Computed values

Q: What does DFT (LDA) give for LiNbO<sub>3</sub> (C2/m)?
A: The average electron effective mass is 1.21 m0.

Q: What does PBEsol+D3(BJ) give for neutral V<sub>Ga</sub> (site 5 of 5) in InGa<sub>5</sub>N<sub>6</sub> (Cm) (36-atom supercell, referenced to the pure elements) (remark: doubtful: it includes the strain energy of another functional's geometry)?
A: The defect formation energy is 8.15 eV.

Task: estimate the rev-vdW-DF2 result for AlGa<sub>2</sub>Nb<sub>3</sub>N<sub>8</sub> (Pm).
Answer: energy relative to the composition-weighted average of Ga<sub>3</sub>Nb<sub>3</sub>N<sub>8</sub> and Al<sub>3</sub>Nb<sub>3</sub>N<sub>8</sub> in their Pm forms -0.363 meV/atom

Q: What does DFT-PBE give for CoNiGeSi (Pmc2<sub>1</sub>)?
A: The a-axis lattice constant is 3.277 angstrom, the lattice parameter b is 5.899 angstrom, the unit-cell parameter c is 5.281 angstrom, the crystallographic density D<sub>x</sub> is 7.102 g cm⁻³, the average nearest-neighbor distance ⟨d<sub>NN</sub>⟩ is 2.309 angstrom and the separation of the closest pair of atoms is 2.294 angstrom.

Q: What does DFT-r2SCAN give for the (010) Al<sub>2</sub>Se<sub>3</sub> surface (Cc) (slab thickness = 10.0 Å)?
A: The surface energy σ is 0.48 J/m^2.

Experiment gives CoFe (Pm-3m) a volume of 11.66 Å³/atom (diffraction).
Task: estimate the DFT-PBE result for B2 CoFe (Pm-3m).
Answer: V/N 11.5 Å3/atom

Task: estimate the DFT-PBEsol result for the (010) TiPdSi<sub>2</sub> surface (P2<sub>1</sub>/m) (slab thickness = 5.3 Å).
Answer: DOS within ~0.2 eV of E<sub>F</sub> 0.714 states/eV per atom

Q: What does PBE+D3(BJ) give for an ultrathin sheet of Pt<sub>3</sub>SSe<sub>5</sub> (P31m) (2L) (remark: doubtful)?
A: The ionization potential (IP) is 5.04 eV.

Q: What does DFT-PBE give for Pb substituting for Cu in chalcopyrite CuGaS2 (I-42d) (1 in 8) (remark: doubtful: it includes the strain energy of another functional's geometry)?
A: The substitution energy E<sub>sub</sub> is 2.36 eV.

Task: estimate the optB88-vdW result for neutral V<sub>Sb</sub> (next to 1 Al and 3 In) in ordered In<sub>0.5</sub>Al<sub>0.5</sub>Sb (P3m1) (36-atom supercell) (remark: doubtful).
Answer: net spin magnetic moment per cell 0.012 μ_B and max. atomic spin moment m<sub>s</sub> 0.001 μ_B

Q: What does PBE+D3(BJ) give for the (111) B32 LiZn surface (slab thickness = 10.7 Å) (remark: doubtful: it includes the strain energy of another functional's geometry)?
A: The surface energy σ is 1.06 J/m^2.

Task: estimate the DFT-PBEsol result for the (10-10) surface of CoMn (R-3m) (4.9 Å film) (remark: doubtful).
Answer: average nearest-neighbor distance ⟨d<sub>NN</sub>⟩ 2.327 angstrom, distance between the top and bottom atomic planes of the slab 3.990 angstrom and separation of the closest pair of atoms 2.302 angstrom

Q: What does rev-vdW-DF2 give for neutral Mg<sub>Sn</sub> (site 1 of 3) in MgSnO<sub>2</sub> (Pm) (24-atom supercell, referenced to the pure elements)?
A: The defect formation energy is -2.08 eV.

Task: estimate the WC result for the (110) chalcopyrite MgSiAs<sub>2</sub> surface (I-42d) (slab thickness = 6.3 Å) (remark: doubtful: it includes the strain energy of another functional's geometry).
Answer: surface energy σ 0.74 J/m^2

Task: estimate the PBEsol0 result for Ca<sub>2</sub>Mg<sub>4</sub>AsBi<sub>3</sub> (P3m1).
Answer: theoretical largest energy gap near the Fermi level 1.645 eV and theoretical E<sub>LUMO</sub> − E<sub>HOMO</sub> 1.645 eV

Q: What does HSE06@PBE give for BiSbSeTe2 (Pm)?
A: The theoretical E<sub>g</sub>^dir is 0.213 eV.

Q: What does DFT-PBE give for Br<sub>Se</sub> (site 1 of 5) in MnZn<sub>4</sub>Se<sub>5</sub> (R3m) (20% Br doping) (remark: doubtful: the moment doesn't fit the electron count, so bands are partly filled on this k-mesh)?
A: The net spin magnetic moment per cell is 4.152 μ_B and the max. atomic spin moment m<sub>s</sub> is 3.805 μ_B.

Q: What does PBEsol+D3(BJ) give for the (11-20) ordered InAs<sub>0.5</sub>Sb<sub>0.5</sub> surface (P3m1) (slab thickness = 9.0 Å)?
A: The electron affinity is 4.09 eV.

Task: estimate the DFT-PBEsol result for the (100) Hf<sub>2</sub>CSi surface (Imm2) (slab thickness = 6.2 Å).
Answer: electron work function 3.91 eV

Q: What does GFN1-xTB (tight binding) give for Al<sub>7</sub>P<sub>3</sub>Sb<sub>2</sub>As<sub>2</sub> (P1)?
A: The isotropic shear modulus μ (Hill approximation) is 30.10 GPa, the modulus of elasticity (Hill average) is 79.03 GPa and the highest Γ-point phonon frequency of the simulation cell is 426.5 1/cm.

Task: estimate the HSE06@PBE result for neutral Ge<sub>i</sub> in ordered Si<sub>2.5</sub>Ge<sub>0.5</sub>N<sub>4</sub> (Pm) (28-atom supercell).
Answer: theoretical largest energy gap near the Fermi level 2.847 eV and theoretical E<sub>LUMO</sub> − E<sub>HOMO</sub> 1.455 eV

Q: What does SevenNet-0 (machine-learned potential) give for HfZr<sub>2</sub>SnO<sub>8</sub> (P-42m)?
A: The V/N is 11.6 Å3/atom.

Task: estimate the DFT-r2SCAN result for an ultrathin sheet of MgSn<sub>5</sub>O<sub>6</sub> (remark: doubtful).
Answer: ionization potential (IP) 5.70 eV

Task: estimate the DFT-PBE result for Y<sub>4</sub>HfZr<sub>3</sub>O<sub>14</sub> (R-3m).
Answer: average electron effective mass 0.71 m0